First-principles data

PET-OMat-S (machine-learned potential) run on trigonal ordered Na0.5Li0.5Se0.25S0.75 (P3m1) (remark: doubtful: the cell and its end members may not have kept one structure) finished: ΔH_mix relative to NaLiS2 (P3m1) and NaLiSe2 (P3m1) = -1.662 meV atom⁻¹
PET-OMat-S (machine-learned potential) run on tetragonal MoNi (P4/nmm) finished: heat of formation = 0.1 eV/atom
MS2 run on CuPt-ordered In0.5Ga0.5As, neutral In-on-Ga antisite (In_{Ga}), 28-atom host supercell, chemical potentials taken from the elemental phases (remark: doubtful: it includes the strain energy of another functional's geometry) finished: formation enthalpy = 0.1 eV
PBE+D3 run on monoclinic ordered Ge0.25Si0.75O2 (C2), neutral Cu interstitial defect (Cu_{i}), 24-atom supercell finished: total magnetic moment per cell = 1 μB, largest atomic spin magnetic moment = 0.296 μB
DFT-r2SCAN run on PtCu4 (R-3m) finished: near-Fermi-level density of states (DOS, window half-width ≈ 0.4 eV) = 0.318 states/eV per atom
DFT-PBEsol run on rhombohedral C2GaV (R3m) finished: computed max. energy gap near EF = 0.586 eV, computed electronic gap between occupied and empty levels = 0.586 eV
PBE+D3(BJ) run on monoclinic ordered Ga0.5Al0.5BN2 (Cm) finished: hole eff. mass (directional harmonic avg.) = 0.689 mₑ
DFT-r2SCAN run on tetragonal C5Hf4Nb (I4/mmm), (1 1 0)-oriented surface, 6.9 Å thick (remark: doubtful: it includes the strain energy of another functional's geometry) finished: surface energy σ = 1.8 J m-2
RPBE run on gallium monophosphide, (1 1 0)-oriented surface, 3.8 Å thick finished: computed band-gap energy = 2.0 eV [lab value: bulk GaP (cubic, F-43m): band gap 2.26 eV (300 K)]
PET-OMat-S (machine-learned potential) run on orthorhombic ordered ZnSe0.2Te0.8 (Imm2) finished: average volume per atom = 28 Å3/atom
MS2 run on orthorhombic Al3AsP2 (Imm2) finished: computed max. energy gap near EF = 1.829 eV, computed electronic gap between occupied and empty levels = 1.829 eV
vdW-DF run on calcia, (1 1 0)-oriented surface, 13.3 Å thick (remark: doubtful: it includes the strain energy of another functional's geometry) finished: surface energy σ = 1.7 J m-2 [lab value: CaO (Fm-3m): mean surface energy 1.3 J/m²]
HSE06@PBE run on MgH2MoO5 (P-1) finished: computed max. energy gap near EF = 5.856 eV, computed electronic gap between occupied and empty levels = 5.856 eV
DFT (LDA) run on manganese gallium sulfide, Cu substitutional on Mn (Cu_{Mn}) in a sheet, substitution level 1/4 (remark: doubtful) finished: vacuum work function = 5.9 eV
HSEsol run on tungsten sulfide selenide, 2D form (remark: doubtful: it includes the strain energy of another functional's geometry) finished: ΔE_mix vs. isostructural 2D WSe2 and 2D WS2 = -1.127 meV atom⁻¹
DFT-r2SCAN run on monoclinic calcium carbodiimide (C2/m) finished: computed band-gap energy = 4.0 eV
DFT-HSE06 run on Ba2YInSe5 (Cmc21) finished: computed band-gap energy = 2.1 eV [lab value: band gap 2.31 eV (powder, diffuse reflectance)]
vdW-DF-cx run on Na4Br3F (Pm-3m) finished: S-wave velocity of the polycrystalline material = 2.194 km/s, ΘD (elastic) = 249.6 K
DFT-PBEsol run on hexagonal CoSiTi (P-62m), (10-10)-oriented surface, 10.3 Å thick finished: surface energy σ = 3.1 J m-2
PBE+D3(BJ) run on monoclinic Nb2O3PdS3 (Cm), 2D form, layer number N = 1 finished: near-Fermi-level density of states (DOS, window half-width ≈ 0.2 eV) = 0.133 states/eV per atom
DFT (LDA) run on MoSTe, Bi substitutional on Te (Bi_{Te}) in a sheet, substitution level 1/12 (remark: doubtful) finished: total magnetic moment per cell = 0.000 μB, largest atomic spin magnetic moment = 0.000 μB
DFT-PBEsol run on trigonal C3Ge2Pb (P3m1), B substitutional on Ge (B_{Ge}) (site 2 of 2), substitution level 1/8 finished: ΔE_sub = 0.2 eV
DFT-PBEsol run on Sn3Ge5 (Amm2), neutral Ge vacancy (site 3 of 4), 32-atom cell finished: near-Fermi-level density of states (DOS, window half-width ≈ 0.4 eV) = 0.278 states/eV per atom
DFT-PBE run on trigonal ordered Cd0.25Zn0.75S0.5Se0.5 (P3m1), (11-20)-oriented surface, 6.0 Å thick finished: computed direct band gap = 2.064 eV
DFT-PBEsol run on hexagonal ordered Ta0.5Nb0.5N (P-6m2), neutral N vacancy (V_{N}), 36-atom host supercell, chemical potentials taken from the elemental phases finished: formation enthalpy = 3.1 eV
DFT-PBE run on germanium, (1 1 1)-oriented surface, 16.6 Å thick hydrogen-passivated film finished: E_vac − E_VBM = 4.4 eV
MACE-MPA-0 (machine-learned potential) run on monoclinic Ge2O6Sn (C2) finished: S-wave velocity of the polycrystalline material = 1.985 km/s, ΘD (elastic) = 261.6 K
PBE+D3(BJ) run on monoclinic NbS6TaW (Cm), 2D form, 2-layer stack finished: E_vac − E_VBM = 5.8 eV
DFT (LDA) run on rhombohedral Br6FeV (R3), 2D form, layer number N = 1 (remark: not the ground state) finished: vacuum work function = 6.0 eV
rVV10 run on monoclinic AsBiS6Sb2 (Cm) finished: average volume per atom = 25 Å3/atom
MACE-MPA-0 (machine-learned potential) run on BaSr2Ti2SnO9 (P3m1) finished: average volume per atom = 13 Å3/atom
DFT-PBEsol run on monoclinic ordered Ge1.5Si1.5N4 (Pm), neutral Ge vacancy (V_{Ge}) (site 1 of 3), 28-atom host supercell, chemical potentials taken from the elemental phases finished: formation enthalpy = 9.5 eV